Calculated properties

Mo2PtAg (space group Pmm2) / DFT-LDA / energy of formation: 0.06 eV/atom
HfGeSi4N8 (space group F-43m) / revPBE (remark: doubtful: it includes the strain energy of another functional's geometry) / energy of formation: -0.76 eV/atom
MoRe3 intermetallic (space group P63/mmc) / DFT (PBEsol) / energy of formation: 0.13 eV/atom
ordered Ge1.5Si1.5N4 (space group C2) / DFT (PBEsol) (remark: doubtful: it includes the strain energy of another functional's geometry) / energy of formation: -0.72 eV/atom
SnHf2SiO8 (space group Pm) / DFT (PBEsol) / energy of formation: -2.87 eV/atom
InGaN2 (space group P3m1) / DFT (r2SCAN) / energy of formation: -0.28 eV/atom
MoP (space group P63/mmc), started as NiAs type / DFT (PBEsol) / energy of formation: -0.71 eV/atom
Ru3Rh (space group P-6m2) / PET-MAD-S 1.6 (machine-learned potential) / energy of formation: 0.00 eV/atom
ordered MgS0.5Se0.5 (space group Cm) / SevenNet-0 (machine-learned potential) / energy of formation: -1.32 eV/atom
Co3GaN (space group Pm-3m) / RPBE / energy of formation: -0.10 eV/atom
zincblende HfN / PET-OMat-S (machine-learned potential) / energy of formation: -1.53 eV/atom; vs experimental value: HfN (B1, Fm-3m): formation enthalpy = -88.2 kcal/mol (298 K)
Be2Ru intermetallic (space group P63/mmc) / PET-OMat-S (machine-learned potential) / energy of formation: -0.34 eV/atom
ZrNbO4 (space group P-4m2) / DFT (PBEsol) (remark: doubtful: it includes the strain energy of another functional's geometry) / energy of formation: -2.94 eV/atom
YTeCl (space group P63mc) / PBE+D3(BJ) / energy of formation: -1.76 eV/atom
Sr2HfTiO6 (space group Amm2), started as Amm2 / SevenNet-0 (machine-learned potential) / energy of formation: -3.28 eV/atom
MgCdSn2O6 (magnesium cadmium tin oxide) (space group R3) / DFT-LDA (remark: doubtful: it includes the strain energy of another functional's geometry) / energy of formation: -2.05 eV/atom
Ba2BiTaO6 (barium bismuth tantalum oxide) (space group C2/m) / r2SCAN+D3(BJ)-ATM / energy of formation: -2.81 eV/atom
SrTi3O6 (strontium titanium oxide) (space group P4/mmm) / vdW-DF-cx (remark: doubtful: it includes the strain energy of another functional's geometry) / energy of formation: -3.02 eV/atom
Ta2SiN (space group P4/mmm) / DFT (PBE) / energy of formation: 0.01 eV/atom
K2AuMnF6 (potassium gold manganese fluoride) (space group Fm-3m) / DFT (PBEsol) / energy of formation: -2.14 eV/atom
AlGa3N4 (space group Pmm2) / PBE+D3(BJ) / energy of formation: -0.38 eV/atom
HfSi3C2Ge2 (space group Cmm2) / DFT (PBEsol) (remark: doubtful: it includes the strain energy of another functional's geometry) / energy of formation: 0.17 eV/atom
RuFeS4 (ruthenium iron sulfide) (space group P2/m) / SevenNet-l3i5 (machine-learned potential) / energy of formation: -0.48 eV/atom
NbCo6Ge6 (niobium cobalt germanide) (space group P6/mmm) / DFT-LDA (remark: doubtful: it includes the strain energy of another functional's geometry) / energy of formation: -0.32 eV/atom
Hg2ZnTe3 (mercury zinc telluride) (space group Imm2) / DFT-LDA / energy of formation: -0.22 eV/atom
Li2NbBiO6 (lithium niobium bismuth oxide) (space group R3), R3 atomic arrangement with 54% mixed pairs / DFT (PBE) (remark: doubtful: it includes the strain energy of another functional's geometry) / energy of formation: -1.79 eV/atom
Au2Bi intermetallic (space group Fd-3m) / revTPSS / energy of formation: -0.07 eV/atom
Ba4HfZrTi2O12 (space group Amm2) / SevenNet-0 (machine-learned potential) / energy of formation: -3.23 eV/atom
ScBAs2 (space group Cm) / MACE-MPA-0 (machine-learned potential) / energy of formation: -0.42 eV/atom
ZrMn2 Laves phase / SevenNet-l3i5 (machine-learned potential) / energy of formation: -0.22 eV/atom; vs experimental value: formation enthalpy = -66.6 kJ/mol (high-temperature drop calorimetry)
Hg3Sb2 (mercury antimonide) (space group Pn-3m) / DFT (PBEsol) / energy of formation: 0.21 eV/atom
rocksalt SiC (space group Fm-3m) / DFT (PBEsol) / energy of formation: 0.39 eV/atom; vs experimental value: SiC (β, cubic, F-43m): formation enthalpy = -65.3 kJ/mol, or -0.338 eV/atom (298 K)